Hf2ZrC2 in R-3m, #166 | DFT (r2SCAN) | ΔEf -0.88 eV per atom
YAuZn4 in P-6m2, #187 | DFT (r2SCAN) | ΔEf -0.43 eV per atom
CsLi2BS3 in Pnma | DFT (r2SCAN) | ΔEf -1.25 eV per atom
LiCaN in Pnma, #62 | DFT (r2SCAN) | ΔEf -0.78 eV per atom; vs expt.: formation enthalpy -217 kJ/mol (powder, high-temperature oxide melt drop solution calorimetry)